Simulation summary

- (11-20)-oriented AsBa$_2$GaPd$_6$ surface [R-3m, no. 166], 9.9 Å film: r²SCAN average nearest-neighbor distance 2.610 angstrom, extent of the slab's atomic coordinates along the surface normal 9.093 angstrom, minimum distance between any two atoms 2.414 angstrom
- orthorhombic cesium potassium cadmium fluoride CsK2CdF5 [Immm, orthorhombic], neutral Cd vacancy, supercell size: 36 atoms: GGA-PBEsol total magnetic moment per cell 2 Bohr magnetons, highest spin magnetic moment among all atomic sites 0.204 Bohr magnetons
- Mg4PtSi2 [R-3m]: r²SCAN heat of formation -0.36 eV atom⁻¹
- Mn3Co2 [C2/m]: MEAM (force field) average volume per atom 11.6 Å³/atom
- Ti3Cu4In [P4/mmm], neutral Ti vacancy (site 1 of 3), 32-atom cell, from the pure elements: GGA-PBEsol E$_f$ 2.09 eV
- stannite copper zinc tin sulphide, C-for-Zn substitution ($\mathrm{C_{Zn}}$), 1 in 4: GGA-PBEsol calculated highest occupied to lowest unoccupied eigenvalue gap 0.000 eV
- orthorhombic CoSe2 [Pnnm], Ni substituting for Co, 1 in 8: PET-OMat-S (machine-learned potential) energy of substitution 0.21 eV
- ordered PtSe$_{1.4}$Te$_{0.6}$ [P1, no. 1], P-for-Te substitution ($\mathrm{P_{Te}}$) (site 3 of 3), 1 in 6: HSE06+D3(BJ) density of states N(E) averaged over approximately E$_F$ ± 0.4 eV 0.134 states/eV per atom
- CrSeI [P21/m]: r²SCAN (remark: doubtful) electron band mass 1.48 m₀
- F$_5$SrY [C2/c, no. 15], Cd-for-Y substitution ($\mathrm{Cd_{Y}}$), 1 in 4: GGA-PBEsol total magnetic moment per cell 1 Bohr magnetons, highest spin magnetic moment among all atomic sites 0.164 Bohr magnetons
- Rb2LiTiCl6 [P-3m1, #164]: r²SCAN+D3(BJ) highest spin magnetic moment among all atomic sites 0.860 Bohr magnetons
- scheelite-type barium tungsten oxide, Rb-for-Ba substitution ($\mathrm{Rb_{Ba}}$), 1 in 4: RS-DDH total magnetic moment per cell 1 Bohr magnetons, highest spin magnetic moment among all atomic sites 0.244 Bohr magnetons
- IrNiY$_2$ [Amm2, no. 38]: PET-OMat-S (machine-learned potential) average volume per atom 21.0 Å³/atom
- Gd2S3-type yttrium(III) oxide: GGA-PBEsol VRH shear modulus G 74.34 GPa, Hill-averaged Young's modulus 192.7 GPa, polycrystalline Poisson's ratio ν (Hill average) 0.296, v$_L$ (polycrystal) 6.550 km/s, transverse elastic wave velocity in the polycrystal 3.524 km/s, elastic Debye temperature θ$_D$ 504.4 K [observed: Y2O3 (Ia-3): shear modulus 67 GPa, Young's modulus 171.5 GPa, Poisson's ratio 0.31 (ceramic), longitudinal speed of sound 6.88 km/s (at room temperature, by a pulse-echo method, on a polycrystal); Y2O3 (cubic, Ia-3): transverse speed of sound 3.609 km/s (polycrystal, 298 K, resonance), Debye temperature 465 K (single crystal)]
- Al$_4$NbRuTi$_2$ [Pmmm, no. 47], neutral H interstitial defect ($\mathrm{H_{i}}$), 32-atom cell: r²SCAN-L density of states N(E) averaged over approximately E$_F$ ± 0.4 eV 0.623 states/eV per atom
- MgCd2SSe2 [Immm], (001) surface, 11.7 Å film: HSE calculated smallest direct gap 1.085 eV
- Ba3Ag2Sn2 [C2/m], (010) surface, 7.4 Å film: HSE (remark: doubtful: it includes the strain energy of another functional's geometry) surface energy per unit area 0.61 J m⁻²
- (010)-oriented Pb$_4$S$_3$Se$_2$Sn surface [Cm, no. 8], 4.2 Å film: GGA-PBEsol surface energy per unit area 0.25 J m⁻²
- C40 vanadium disilicide [P6$_4$22, no. 181]: rMS-RPBEl (remark: doubtful: it includes the strain energy of another functional's geometry) heat of formation -0.47 eV atom⁻¹ [observed: formation enthalpy -112 kJ/mol (give or take 0.021, by high-temperature calorimetry)]
- Ag2SnSe3 [Fdd2], (010) surface, 12.8 Å film: DFT-LDA (remark: doubtful: it includes the strain energy of another functional's geometry) surface energy per unit area 0.45 J m⁻²
- α-trizinc divanadate: r²SCAN heat of formation -2.15 eV atom⁻¹
- HfSiTa, slab cut parallel to the (100) plane, about 11 Å thick (on the ordered crystal's own axes): HSE workfunction 4.26 eV
- Al$_2$As$_7$In$_5$ [I-4m2, no. 119], neutral As vacancy defect ($\mathrm{Vac_{As}}$) (site 3 of 4), 28-atom cell: HSE calculated largest energy gap near the Fermi level 0.227 eV, calculated highest occupied to lowest unoccupied eigenvalue gap 0.000 eV
- Mg2RhAu [P4/mmm]: HSE (remark: doubtful: it includes the strain energy of another functional's geometry) heat of formation -0.66 eV atom⁻¹
- Mg4MnPd5 [P4/mmm]: r²SCAN+rVV10 (remark: not the ground state) spin polarisation near the Fermi level -5.99 %, highest spin magnetic moment among all atomic sites 4.228 Bohr magnetons
- (100)-oriented Al$_2$AuBaGe surface [I4mm, no. 107], 13.3 Å film: SOGGA density of states N(E) averaged over approximately E$_F$ ± 0.2 eV 0.448 states/eV per atom
- PtSeSn [Pca2$_1$, no. 29]: PET-OMat-S (machine-learned potential) heat of formation -0.56 eV atom⁻¹
- Y3NiGa3Sn2 [P-62m], (10-10) surface, 18.7 Å film: HSE calculated band gap E$_g$ 0.00 eV
- Al$_2$CuHf$_2$Ni$_3$ [P3m1, no. 156], neutral Al vacancy defect ($\mathrm{Vac_{Al}}$) (next to 6 Ni), 32-atom cell, from the pure elements: DFT-LDA (remark: doubtful: it includes the strain energy of another functional's geometry) E$_f$ 3.63 eV
- (001)-oriented Ge$_2$NbSc$_2$Ti surface [P-4m2, no. 115], 7.3 Å film: HSE calculated band gap E$_g$ 0.00 eV
- AsGa$_4$In$_3$Sb$_6$ [P1, no. 1], neutral In vacancy defect ($\mathrm{Vac_{In}}$) (site 2 of 3), 28-atom cell: r²SCAN mean radial shift ⟨Δr⟩ of the defect's first neighbours (negative if inward) -0.362 angstrom, maximum change in position of a host atom 0.565 angstrom
- (100)-oriented FeNi$_5$Pd$_2$ surface [I4/mmm, no. 139], 7.3 Å film: r²SCAN surface energy per unit area 2.13 J m⁻²